Crystal & Space group & System & Functional & Remark & Cell volume per atom [Å³ per atom] & experiment \\
\hline
ordered Cd0.5Zn0.5Se0.5Te0.5 & P3m1 & +1% (0001) biaxial strain & DFT-LDA & - & 27.2 & - \\
niobium diarsenide & C2/m & initial space group C2/m & BLYP & - & 19.7 & volume 18.01 Å³/atom (295 K, diffraction) \\
HfW & Pm-3m & +1.6% (110) biaxial strain & GGA-PBEsol & - & 18.1 & - \\
ordered Ba0.5Sr0.5TiO3 & Fm-3m & uniaxial strain ε = +0.8% along [001] & PET-OMat-S (machine-learned potential) & - & 12.8 & - \\
Ga5AlSb6 & P3m1 & - & PET-OMAD-S (machine-learned potential) & - & 28.6 & - \\
ordered Sn0.5Ge0.125Si0.375 & R3m & -1% (0001) biaxial strain & GGA-PBEsol & - & 26.8 & - \\
WNiGe & P4/nmm & - & GGA-PBE & - & 13.8 & - \\
Mg2TiMnO6 & P4/mmm & - & SevenNet-l3i5 (machine-learned potential) & not the ground state & 10.9 & - \\